First-principles data

Q: What does hybrid DFT (HSE06) give for LuHfSbO6 (space group P312)?
A: The calculated bandgap is 5.1 eV.

Q: What does hybrid DFT (HSE06) give for AgBiSe2 (space group P2_1/m)?
A: The calculated bandgap is 1.0 eV.
Experimentally, AgBiSe2 (P-3m1) has a band gap of 0.6 eV (at an unstated temperature).

Q: What does DFT (r2SCAN) give for Li5SrO2N (space group P6_3/mmc)?
A: The calculated bandgap is 2.8 eV.

Q: What does DFT-PBE give for Li3(BF4)F2 (space group P2_1/m)?
A: The calculated bandgap is 7.6 eV.

Task: estimate the r²SCANh result for NaCaP (space group F-43m).
Answer: calculated bandgap 2.7 eV

Q: What does DFT (r2SCAN) give for CsNa2 (space group I4_1/amd)?
A: The calculated bandgap is 0.0 eV.

Q: What does hybrid DFT (HSE06) give for Na2ZnAlF7 (space group Imma)?
A: The calculated bandgap is 7.4 eV.

Task: estimate the r²SCAN+U result for CrB2O4 (space group P2_1/c).
Answer: calculated bandgap 2.8 eV